Calculated properties

* Co3Ge [I4/mmm, #139]: N12 net magnetic moment 0.63 μB per atom
* W3V [P4/mmm, #123]: TM mean Fermi velocity 6.896 10⁵ m/s
* AgCu [P63/mmc, #194], on the lattice of SnCu: M06-SX density of states within about 0.2 eV of the Fermi level 0.210 states/eV per atom, mean Fermi velocity 11.34 10⁵ m/s
* ordered CdSn0.5Si0.5Sb2 [I-42m, #121]: DFT-HSE06 density of states within about 0.2 eV of the Fermi level 0.040 states/eV per atom
* Lu3TaO7 [C2221, #20]: SevenNet-l3i5 (machine-learned potential) (remark: without LO-TO splitting) highest zone-center phonon frequency 873 cm⁻¹
* FeS [P4/nmm, #129], -2% uniaxial strain along [100]: r²SCAN+D3(BJ) (remark: without LO-TO splitting) highest zone-center phonon frequency 432 cm⁻¹
* CsCd4As3 [P4/mmm, #123]: PET-OMAD-S (machine-learned potential) volume 26.8 Å³ per atom [experiment: volume 27.29 Å³/atom (200 K, diffraction)]
* Ag5In [P4/mmm, #123]: r²SCAN+SOC volume 18.2 Å³ per atom
* Ca2Au2AsBi [P3m1, #156]: PET-MAD-S 1.6 (machine-learned potential) volume 24.5 Å³ per atom
* TaNb2Mn [Immm, #71]: DFT (LDA) density of states within about 0.2 eV of the Fermi level 0.626 states/eV per atom, mean Fermi velocity 5.259 10⁵ m/s
* Ca3In2As4 [C2/m, #12]: DFT-HSE06 calculated band gap 1.03 eV
* TiNbNi2Zn2 [P-3m1, #164]: rVV10 calculated band gap 0.00 eV
* ZnSeF [C2, #5], +2.4% biaxial strain in the (001) plane, other dimensions held: DFT-HSE06 calculated band gap 2.76 eV
* MgNi2Cu3 [P6/mmm, #191]: vdW-DF3-opt2 volume 13.0 Å³ per atom
* MoPt3 [Pmmn], +0.8% biaxial strain in the (100) plane: DFT-r2SCAN (remark: without LO-TO splitting) highest zone-center phonon frequency 196 cm⁻¹
* ordered Cd0.4Zn0.6S0.8Se0.2 [I-4m2, #119], on the lattice of Mg2Zn3S4Se: DFT-r2SCAN mean distance to the nearest neighbour 2.382 Å, mean distance from the Cd site to its 4 nearest neighbours 2.536 Å